First-principles data

Compound & Space group & measured & Theory & Result \\
\hline
sphalerite zinc telluride & - & volume 28.22 Å³/atom (diffraction) & r2SCAN & volume 28.6 Å³ per atom \\
CaRu2B2 & I4/mmm & - & a search for other structures (r2SCAN, from learned potentials' guesses) & height above the crystal of the lowest other structure that a search finds 163 meV per atom \\
Zn$_2$Ni$_3$SbO$_8$ (01-15) surface & R-3m & - & r2SCAN & work function 5.25 eV \\
Ruddlesden-Popper K$_3$Mn$_2$F$_7$ & - & - & r2SCAN+U+rVV10 & volume 15.5 Å³ per atom \\